cubic SnAuLi₂ [#216], pressurized to 4.5 GPa by PBEsol -> V/N 15.8 Å³/atom [measured: SnAuLi2 (F-43m) at ambient pressure: volume = 16.68 Å³/atom (diffraction)]
cubic HfSrO₃ [#221] by PBE -> V/N 14.3 Å³/atom